Calculated properties

Formula	Space group	Theory	Volume [Å³ per atom]	measured
Na2Mo3Te3O16	C2	r2SCAN	14	volume 13.95 Å³/atom (153 K, diffraction)